{"formula": "monoclinic Ag2HgGeSe2S2", "sg": "Pc", "xc": "r²SCAN", "atomic volume [Å3/atom]": 25}
{"formula": "Na3InBi2", "sg": "P21/c", "experiment": "volume 30.25 Å³/atom (diffraction)", "xc": "r²SCAN+rVV10", "atomic volume [Å3/atom]": 30}
{"formula": "monoclinic Cu2HgIn2S5", "sg": "Cm", "xc": "r²SCANh", "atomic volume [Å3/atom]": 22}
{"formula": "tetragonal CoGa3", "sg": "P42/mnm", "experiment": "volume 15.60 Å³/atom (diffraction)", "xc": "r²SCAN", "atomic volume [Å3/atom]": 15}
{"formula": "tetragonal W4Cr5", "sg": "I4/mmm", "xc": "r²SCAN", "atomic volume [Å3/atom]": 14}
{"formula": "monoclinic Fe2Zn5", "sg": "C2/m", "xc": "r²SCAN", "atomic volume [Å3/atom]": 13}
{"formula": "orthorhombic Y3Zn3Al2", "sg": "Cmcm", "xc": "r²SCAN", "atomic volume [Å3/atom]": 21}
{"formula": "cubic Ga8BiAs7", "sg": "F-43m", "xc": "r²SCAN+rVV10", "atomic volume [Å3/atom]": 24}
{"formula": "triclinic Tm7Ta8MnC16", "sg": "P-1", "xc": "r²SCAN", "atomic volume [Å3/atom]": 12}
{"formula": "NbVMo2B4", "sg": "Amm2", "xc": "r²SCAN", "atomic volume [Å3/atom]": 10}
{"formula": "cubic Pr3BiO6", "sg": "Ia-3", "xc": "HSE", "atomic volume [Å3/atom]": 18}
{"formula": "tetragonal ordered Mg0.25Zn0.75O", "sg": "I-42m", "xc": "r²SCAN+rVV10", "atomic volume [Å3/atom]": 12}
{"formula": "monoclinic LuYO2(O2)", "sg": "Cm", "xc": "r²SCAN", "atomic volume [Å3/atom]": 13}
{"formula": "orthorhombic LuBiS3", "sg": "Pnma", "xc": "r²SCAN", "atomic volume [Å3/atom]": 23}
{"formula": "monoclinic Mg3Co3(AsO4)4", "sg": "P21/c", "xc": "r²SCAN+U", "atomic volume [Å3/atom]": 12}
{"formula": "tetragonal Ba8Sr23CdO32", "sg": "P4/mmm", "case": "no spin", "xc": "PBE0", "atomic volume [Å3/atom]": 18}